Computed values

orthorhombic potassium niobium oxide KNbO3 (space group #38), under +2.25% shear between [001] and [100]
functional: DFT-PBEsol
remark: without LO-TO splitting
top zone-centre optical mode: 582 cm^-1
observed: unstrained KNbO3 (orthorhombic perovskite, Amm2): highest zone-centre phonon 602 cm⁻¹ (ceramic, 300 K, Raman scattering)

W3MoS4O4 (space group Pm), -1% uniaxial strain along [100]
functional: r²SCAN+D3(BJ)
remark: without LO-TO splitting
top zone-centre optical mode: 649 cm^-1

cubic Mg-La-Y-Al compound MgLaYAl (space group #216)
functional: DFT (LDA)
remark: without LO-TO splitting
top zone-centre optical mode: 224 cm^-1

orthorhombic Sc-Mg compound Sc2Mg (space group #63)
functional: DFT-PBEsol
remark: without LO-TO splitting
top zone-centre optical mode: 265 cm^-1

cubic Mn-Co-Ni-Al compound MnCoNiAl (space group #216)
functional: HISS
remark: without LO-TO splitting
top zone-centre optical mode: 315 cm^-1

tetragonal BaTiO3 (space group P4mm)
functional: SOGGA
remark: without LO-TO splitting
top zone-centre optical mode: 504 cm^-1
observed: highest zone-centre phonon 515 cm⁻¹ (single crystal, Raman)

trigonal Hg3 S1 Se2 (space group #156)
functional: Stillinger-Weber (force field)
remark: without LO-TO splitting
top zone-centre optical mode: 338 cm^-1

tetragonal hafnium iron nickel silicide HfFeNiSi2 (space group #119), uniaxially strained by -0.8% along [001]
functional: DFT-r2SCAN
remark: without LO-TO splitting
top zone-centre optical mode: 543 cm^-1

rhombohedral Cd1 Se2 Te3 Zn4 (space group #160)
functional: DFT-HSE06
remark: without LO-TO splitting
top zone-centre optical mode: 223 cm^-1

CuF3 (space group P6322), -1% biaxial strain in the (10-10) plane
functional: DFT-PBEsol
remark: without LO-TO splitting
top zone-centre optical mode: 526 cm^-1

orthorhombic gallium aluminum phosphide GaAlP2 (space group #25)
functional: DFT-PBEsol
remark: without LO-TO splitting
top zone-centre optical mode: 448 cm^-1

tetragonal Ba1 F1 In1 Si1 (space group #129)
functional: DFT-PBEsol
remark: without LO-TO splitting
top zone-centre optical mode: 280 cm^-1

rhombohedral Al1 As3 Ga3 P1 (space group #160), under biaxial strain of -2.4% in the (11-20) plane
functional: PET-OMAD-S (machine-learned potential)
remark: without LO-TO splitting
top zone-centre optical mode: 385 cm^-1

orthorhombic niobium zirconium carbide NbZr2C (space group #63), (010) plane strained biaxially by +3%, remaining dimensions unchanged
functional: PET-OMat-S (machine-learned potential)
remark: without LO-TO splitting
top zone-centre optical mode: 429 cm^-1

trigonal lead cadmium tin sulfide PbCdSnS3 (space group #156), under biaxial strain of +0.75% in the (0001) plane
functional: SevenNet-0 (machine-learned potential)
remark: without LO-TO splitting
top zone-centre optical mode: 243 cm^-1

tetragonal Ta-Pd compound Ta5Pd2 (space group #139), (001) plane strained biaxially by +2.4%, remaining dimensions unchanged
functional: MACE-MPA-0 (machine-learned potential)
remark: without LO-TO splitting
top zone-centre optical mode: 141 cm^-1

orthorhombic Ta-Au compound TaAu (space group #59)
functional: DFT-PBEsol
remark: without LO-TO splitting
top zone-centre optical mode: 174 cm^-1

zinc-blende BeS, under biaxial strain of +1% in the (110) plane
functional: PET-MAD-S 1.6 (machine-learned potential)
remark: without LO-TO splitting
top zone-centre optical mode: 563 cm^-1

trigonal strontium lanthanum palladium antimonide SrLaPd2Sb2 (space group #164)
functional: SevenNet-l3i5 (machine-learned potential)
remark: without LO-TO splitting
top zone-centre optical mode: 161 cm^-1

gallium arsenide GaAs, uniaxially strained by +3.6% along [111]
functional: DFT (LDA)
remark: without LO-TO splitting
top zone-centre optical mode: 269 cm^-1
observed: unstrained GaAs (F-43m): highest zone-centre phonon 267.5 cm⁻¹ (zone-centre TO phonon)

HfNi5 (space group Cmmm)
functional: SevenNet-0 (machine-learned potential)
remark: without LO-TO splitting
top zone-centre optical mode: 252 cm^-1

triclinic As1 Br1 Cl2 (space group #1), at p = 6 GPa
functional: rVV10
remark: without LO-TO splitting
top zone-centre optical mode: 319 cm^-1

monoclinic Ag2 Cd1 Se2 Si1 Te2 (space group #5)
functional: DFT-r2SCAN
remark: without LO-TO splitting
top zone-centre optical mode: 393 cm^-1

tetragonal cesium copper gold bromide Cs2CuAuBr6 (space group #139)
functional: MACE-MPA-0 (machine-learned potential)
remark: without LO-TO splitting
top zone-centre optical mode: 304 cm^-1

rhombohedral lead cadmium tin sulfide Pb2CdSn2S5 (space group #166)
functional: DFT-PBEsol
remark: without LO-TO splitting
top zone-centre optical mode: 238 cm^-1

orthorhombic Al2 As2 In1 P1 (space group #71)
functional: PET-OMat-S (machine-learned potential)
remark: without LO-TO splitting
top zone-centre optical mode: 262 cm^-1

rhombohedral H1 I2 K1 (space group #166)
functional: SevenNet-0 (machine-learned potential)
remark: doubtful: it relaxed to a cell whose proportions differ from the given one's by over 8%; without LO-TO splitting
top zone-centre optical mode: 595 cm^-1

CuAu-ordered CuAlSe2, uniaxially strained by +0.8% along [110]
functional: r²SCAN+D3(BJ)
remark: without LO-TO splitting
top zone-centre optical mode: 379 cm^-1

trigonal Ba1 Ir1 O6 Si1 (space group #149), +2% [11-20] uniaxial strain, lateral dimensions fixed
functional: DFT-PBEsol
remark: doubtful; without LO-TO splitting
top zone-centre optical mode: 725 cm^-1

hexagonal lanthanum silver arsenide LaAgAs (space group #187)
functional: DFT-PBEsol
remark: without LO-TO splitting
top zone-centre optical mode: 211 cm^-1

tetragonal platinum silicide Pt2Si (space group #139)
functional: HISS
remark: without LO-TO splitting
top zone-centre optical mode: 338 cm^-1

monoclinic Cu2 Ge1 Mg1 Se3 Te1 (space group #8), lattice parameters set to MgCu2SiSe3Te values
functional: DFT-r2SCAN
remark: without LO-TO splitting
top zone-centre optical mode: 295 cm^-1